LaC<sub>2</sub>, slab model of the (110) surface, about 14 Å thick, with strontium in place of the outermost lanthanum
functional: PBE
work function: 2.45 eV

Cd2ZnSSe2 in I-4m2, (100) surface, 4.2 Å film
functional: r²SCAN+D3(BJ)
ionization energy: 5.91 eV

trigonal Pt<sub>2</sub>Al<sub>3</sub> in P-3m1, no. 164, neutral Pt-site vacancy (V<sub>Pt</sub>), 45-atom supercell, Al-rich conditions
functional: PBE
formation energy: 0.55 eV

bct C in I4/mmm, (101) surface, 4.3 Å film, hydrogen-capped
functional: HSE06
electron affinity: 0.83 eV

triclinic AlSb in P1, no. 1, neutral Sb-site vacancy (V<sub>Sb</sub>) (site 5 of 5), 30 atoms/cell
functional: PBEsol
mean outward shift of the defect site's first shell of neighbours: 0.258 Å
largest shift of a host atom: 0.309 Å

rhombohedral Pb<sub>2</sub>SSe in R-3m, no. 166
functional: PBEsol
volume: 27.0 Å³/atom

orthorhombic GeSiO<sub>4</sub> in Cmmm, no. 65, (010) surface, d<sub>slab</sub> = 12.3 Å
functional: PBE+D3(BJ)
ionization energy: 7.75 eV

half-Heusler LuPtBi, (110) surface, d<sub>slab</sub> = 11.5 Å
functional: PET-OMat-S (machine-learned potential)
surface energy: 0.93 J/m2

monoclinic HfZrCl<sub>8</sub> in P2, no. 3
functional: PBE+D3(BJ)
mean electronic relative permittivity: 3.307
long-wavelength refractive index (mean over directions): 1.819

CdZn2S2Se in P3m1, (11-20) surface, 5.9 Å film
functional: vdW-DF
remark: doubtful: it includes the strain energy of another functional's geometry
surface energy: 0.42 J/m2

Na2AgAs in Cmcm
functional: LDA
theoretical band gap: 0.59 eV

CaMgHf2P4 in P4/mmm, Au substituting for Mg, 1 in 8
functional: r2SCAN
density of states within about 0.4 eV of the Fermi level: 0.206 states/eV per atom

2H-WTe<sub>2</sub>, 2D sheet, 2 layers thick
functional: HSE06@PBE
electron affinity: 3.34 eV

trigonal Nb<sub>2</sub>W<sub>2</sub>S<sub>3</sub>Se<sub>5</sub> in P3m1, no. 156
functional: LDA
remark: doubtful: it includes the strain energy of another functional's geometry
formation energy: -0.86 eV/atom

LiMnAsO4 in I-4
functional: PBE
net magnetic moment: 0.71 μB/atom

Co2Pd in P-3m1, (11-20) surface, 3.9 Å film
functional: PBE
density of states within about 0.2 eV of the Fermi level: 1.184 states/eV per atom
spin polarisation near the Fermi level: -69.94 %
largest spin moment on one atom: 2.026 μB

β-NaFeO2-type MgSiN<sub>2</sub>, neutral N-site vacancy (V<sub>N</sub>) (site 2 of 2), 32-atom supercell, referenced to the pure elements
functional: PBE
remark: doubtful
formation energy: 5.22 eV

Mg2OsH6 in Fm-3m
functional: SevenNet-0+D3(BJ) (machine-learned potential)
formation energy: -0.43 eV/atom

trigonal Li<sub>4</sub>S<sub>3</sub>O in P3m1, no. 156
functional: MACE-MPA-0 (machine-learned potential)
remark: doubtful: the cell and its end members may not have kept one structure
energy of mixing from LiO and LiS in the P63/mmc structure: 9.319 meV/atom

cubic Ba<sub>2</sub>ZrTiO<sub>6</sub> in Fm-3m, no. 225
functional: PBE
density: 6.006 g/cm³
mean distance to the nearest neighbour: 2.202 Å
lattice constant a: 8.261 Å
mean distance from Zr to its 6 nearest neighbours: 2.123 Å
mean distance from Ti to its 6 nearest neighbours: 2.008 Å

BiSb<sub>3</sub>SeTe<sub>5</sub>, neutral Te-site vacancy (V<sub>Te</sub>) (site 2 of 5) in a sheet, 20 atoms/cell
functional: LDA
remark: doubtful
ionization energy: 4.84 eV

β-Sn in I41/amd, (001) surface, 8.9 Å film
functional: PBE
density of states within about 0.4 eV of the Fermi level: 0.575 states/eV per atom

Janus SnSSe, 2D sheet, 1 monolayer
functional: HSE06@PBE
theoretical band gap: 1.59 eV
experiment: SnSSe (alloy, P-3m1): band gap = 1.59 eV (nanostructure, diffuse reflectance)

monoclinic ZnSiO<sub>3</sub> in C2/m, no. 12
functional: PBE
mean distance from Si to its 6 nearest neighbours: 1.819 Å